DFT results

Crystal; Space group; Case; lab value; Theory; Calculated energy gap [eV]
silver gallium telluride; I4̄2d, No. 122; -; band gap = 1.32 eV; PBEsol; 0.27
Cs2PbF6; P-3m1; (10-10) surface, 11.1 Å film; -; mBEEF; 4.62
BaMoSbO6; P312; (11-20) surface, 8.1 Å film; -; HSE06; 0.00
Fr2Na3Br5; C2/m; (010) surface, 7.0 Å film; -; rMS-RPBEl; 4.09
yttrium nickel germanide (YNiGe₂); Cmcm, No. 63; -; -; HSE03; 0.00
Nb₄TeS₇; P3m1, No. 156; -; -; rev-vdW-DF2; 0.00
Co₂LaSiN; Cmcm, No. 63; -; -; LDA; 0.00
zirconium titanium arsenide (ZrTiAs); I4/mmm, No. 139; (1 0 0) surface, 3.7 Å film; -; HSE06; 0.00
Al₂Ga₂ZnMgO₈; Imm2, No. 44; -; -; evGW0@r2SCAN; 6.31
SnHf₂S₅Se; Cm, No. 8; two-dimensional crystal, 1 layer; -; HISS; 1.95
intermetallic Y₄ZnGa₃; Imm2, No. 44; (1 0 0) surface, 9.9 Å film; -; PBEsol; 0.00
intermetallic Nb₄Au; C2/m, No. 12; (1 0 0) surface, 20.2 Å film; -; HSE06; 0.00
magnesium zinc oxide (MgZn₂O₃); Pmn2₁, No. 31; -; MgZn2O3 (alloy, P63mc): band gap = 3.99 eV (film, optical transmission); HSE06; 2.95
tantalum molybdenum nitride (Ta₃MoN₄); P2/m, No. 10; -; -; HSE06; 0.00
In2GaN3; P-3m1; (11-20) surface, 9.6 Å film; -; PBEsol+D3(BJ); 0.00
intermetallic LaRh₄Hg; F4̄3m, No. 216; -; -; LDA (VWN); 0.00
zirconium nickel boride (ZrNi₅B₂); Immm, No. 71; -; -; HISS; 0.00
intermetallic Mg₈Pt₂Ni; C2/m, No. 12; -; -; SOGGA; 0.00
Hf2ZrN; Cmmm; -; -; HSE06; 0.00
intermetallic RuCuAl₂; Fm3̄m, No. 225; (1 1 0) surface, 10.5 Å film; -; HSE06; 0.00
tantalum titanium carbide (Ta₂Ti₃C₅); Immm, No. 71; (0 1 0) surface, 8.7 Å film; -; r2SCAN+rVV10; 0.00
intermetallic NiPdAuZn; Pmmm, No. 47; -; -; WC; 0.00
palladium silver boride (Pd₆Ag₂B); Fm3̄m, No. 225; (1 1 1) surface, 18.5 Å film; -; WC; 0.00
FrAsH; C2/m, No. 12; (0 1 0) surface, 5.7 Å film; -; HSE06; 1.08
Al₂Rh₂Ir₂CdMg; P4̄m2, No. 115; -; -; PBEsol; 0.00
lutetium pyrogermanate; C2/m, No. 12; -; -; vdW-DF2; 3.87
La3FeC3; Cmcm; (001) surface, 8.2 Å film; -; HSE12s; 0.00
lanthanum titanium aluminum germanide (LaTiAlGe₂); I4̄m2, No. 119; -; -; r2SCAN+SOC; 0.00
zinc hafnium nitride (ZnHfN₂); I4̄2d, No. 122; (1 1 0) surface, 8.3 Å film; -; HSE06; 2.14
Zn₂Ti Laves phase; -; (101̄0) surface, 8.6 Å film; -; PBEsol; 0.00
ScAuZnAl; -; (110) film, about 9 Å thick, with Cd for the outermost Zn; -; HISS+SOC; 0.00
zirconium tantalum niobium nitride (ZrTaNbN); P4/nmm, No. 129; -; -; HSE06; 0.00